CuV6TeSe (space group P-6, no. 174) | r²SCAN+SOC | V/N 14.6 Å³/atom
ZrSc8N6 (space group R-3, no. 148), under 1.5 GPa | PET-OMat-S (machine-learned potential) | V/N 14.2 Å³/atom
Al5CoTi2 (space group C2/m, no. 12) | r²SCAN | V/N 14.9 Å³/atom
Be2Si2P3Sb (space group C2) | SCAN+rVV10 | V/N 18.2 Å³/atom
rosiaite-type lead metaantimonate, uniaxial strain ∥ [1-100]: +1.5% | SevenNet-l3i5 (machine-learned potential) | V/N 15.3 Å³/atom; vs experiment: unstrained PbSb2O6 (P-31m): volume 14.49 Å³/atom (diffraction)
Nb2Se5 (space group C2/m, no. 12) | r²SCAN | V/N 28.0 Å³/atom
Nb5Ir7 (space group Pmm2), -1.2% uniaxial strain along [010] | CHGNet 0.3.0 (machine-learned potential) (remark: doubtful: it relaxed to a cell whose proportions differ from the given one's by over 8%) | V/N 16.1 Å³/atom
Ga2InAlCu2Ag2Se4Te4 (space group C2, no. 5), (100)-plane biaxial strain: +1% | GGA-PBEsol | V/N 26.5 Å³/atom
Nb2Mg3O8 (space group C2/m, no. 12) | SevenNet-l3i5 (machine-learned potential) | V/N 12.3 Å³/atom
W7Ta (space group P4/mmm, no. 123) | TPSS | V/N 15.9 Å³/atom
ordered GaTe0.5S0.5 (space group P4/mmm, no. 123) | rSCAN | V/N 21.9 Å³/atom
FeCoNi6 (space group P4/mmm) | LDA | V/N 10.1 Å³/atom
InAg2SbSe4 (space group Cmme, no. 67) | PET-MAD-S 1.6 (machine-learned potential) | V/N 23.3 Å³/atom
Ga2AgAu2La (space group P-3m1, no. 164) | TM | V/N 20.0 Å³/atom
Ag3PSe4 (space group Pmn2_1, no. 31), (001)-plane biaxial strain: +3% | PET-OMat-S+D3(BJ) (machine-learned potential) | V/N 24.4 Å³/atom
CdSiN2 (space group I-42d, no. 122), (001)-plane biaxial strain: +2.4% | GGA-PBEsol | V/N 11.9 Å³/atom